At the SevenNet-l3i5 (machine-learned potential) level, PtCdCl6 (R-3, #148) shows a B0 of 29 GPa. According to PET-MAD-S 1.6 (machine-learned potential), rock-salt indium mononitride (Fm-3m, #225) has a B0 of 187 GPa. Measurements on InN (Fm-3m) find a bulk modulus of 170 GPa. At the PBE level, In2RhLi (Fm-3m, #225) shows a B0 of 90 GPa. At the PBE level, PbSi5N8 (R-3m, #166) shows a B0 of 229 GPa.